{"formula": "rhombohedral zinc silicon nitride", "sg": "R3m, rhombohedral", "case": "-1.2% (0001) biaxial strain", "xc": "r²SCAN", "computed smallest direct gap [eV]": 1.190}
{"formula": "tetragonal KLaZr2Se6", "sg": "P4/mmm, tetragonal", "case": "under 1.5 GPa pressure", "xc": "HSE", "remark": "doubtful: the step to a band edge, which was taken from another method's bands, may not hold here", "computed smallest direct gap [eV]": 0.842}
{"formula": "tetragonal La2ScAlO6", "sg": "P4/mmm, tetragonal", "case": "under 3 GPa pressure", "xc": "GGA-PBEsol", "computed smallest direct gap [eV]": 2.852}
{"formula": "vacancy-ordered double perovskite Cs2PdI6", "xc": "HSE", "computed smallest direct gap [eV]": 0.527}
{"formula": "rhombohedral HgZnSSe", "sg": "R3m, rhombohedral", "case": "under uniaxial strain of +2% in the [0001] direction", "xc": "HSE06@PBE", "computed smallest direct gap [eV]": 1.138}
{"formula": "monoclinic Ga2AlInSe6", "sg": "Cm, monoclinic", "xc": "B3LYP", "computed smallest direct gap [eV]": 1.421}
{"formula": "CuCl", "sg": "Fm-3m", "xc": "HSE", "computed smallest direct gap [eV]": 3.415, "expt.": "CuCl (F-43m): band gap = 3.4 eV (direct)"}
{"formula": "rhombohedral CsGeBr3", "sg": "R3m", "xc": "GW (G₀W₀@PBE)", "computed smallest direct gap [eV]": 2.667}
{"formula": "24R-carborundum", "sg": "R3m, rhombohedral", "case": "under uniaxial strain of -1.2% in the [1-100] direction", "xc": "GGA-PBE", "computed smallest direct gap [eV]": 2.795, "expt.": "unstrained SiC (cubic, F-43m): smallest direct gap = 6.0 eV (300 K)"}
{"formula": "orthorhombic SrPbZr2O6", "sg": "Pmm2, orthorhombic", "case": "under uniaxial strain of +1% in the [010] direction", "xc": "GGA-PBEsol", "computed smallest direct gap [eV]": 3.347}
{"formula": "rock-salt gallium mononitride", "sg": "Fm-3m, cubic", "xc": "HSEsol", "computed smallest direct gap [eV]": 3.659, "expt.": "GaN (P63mc): band gap = 3.39 eV (300 K)"}
{"formula": "rhombohedral Ge3Si3N8", "sg": "R-3m, rhombohedral", "case": "+1.5% (0001) biaxial strain", "xc": "HSE06@PBE", "computed smallest direct gap [eV]": 2.765}
{"formula": "Cd4Se3S", "sg": "P-43m", "xc": "LDA", "computed smallest direct gap [eV]": 0.314}
{"formula": "α-aluminum(III) oxide", "sg": "R-3c, rhombohedral", "case": "under 5 GPa pressure", "xc": "r²SCAN", "computed smallest direct gap [eV]": 7.312, "expt.": "Al2O3 (α, R-3c) at ambient pressure: band gap = 8.7 eV (single crystal)"}
{"formula": "α-trisilicon tetranitride", "case": "under uniaxial strain of -0.5% in the [11-20] direction", "xc": "GFN1-xTB (tight binding)", "computed smallest direct gap [eV]": 4.827, "expt.": "unstrained Si3N4 (P31c): optical gap = 5.6 eV (powder, diffuse reflectance edge)"}
{"formula": "PbSiN2", "sg": "P3m1", "xc": "r2SCAN+D3(BJ)", "computed smallest direct gap [eV]": 1.472}
{"formula": "wurtzite BeO", "sg": "P63mc", "case": "-0.8% uniaxial strain along [0001]", "xc": "GGA-PBE", "computed smallest direct gap [eV]": 7.697, "expt.": "unstrained BeO (wurtzite, P63mc): band gap = 10.6 eV"}
{"formula": "hexagonal BaSrMn2O6", "sg": "P-6m2, hexagonal", "case": "opposite spins on successive (0001) layers", "xc": "PBEsol+U", "computed smallest direct gap [eV]": 2.384}
{"formula": "NaNO2", "sg": "Imm2", "xc": "PBE0", "computed smallest direct gap [eV]": 5.319, "expt.": "optical gap = 3.14 eV (293 K)"}
{"formula": "ScPb2TaO6", "sg": "Amm2", "case": "+1% uniaxial strain along [001]", "xc": "PBEsol0", "computed smallest direct gap [eV]": 4.556}
{"formula": "Cu2GaAlO4", "sg": "P-3m1", "case": "+2.4% biaxial strain in the (10-10) plane", "xc": "B3LYP", "computed smallest direct gap [eV]": 4.298}
{"formula": "Li2PbSrH6", "sg": "P4/mmm", "xc": "HSE06@PBE", "computed smallest direct gap [eV]": 3.224}
{"formula": "rhombohedral In2SeS", "sg": "R3m, rhombohedral", "case": "[1-100]–[0001] shear strain: +2.25%", "xc": "HSE06@PBE", "computed smallest direct gap [eV]": 0.931}
{"formula": "Zn5STe4", "sg": "R3m", "xc": "GGA-PBEsol", "computed smallest direct gap [eV]": 0.494}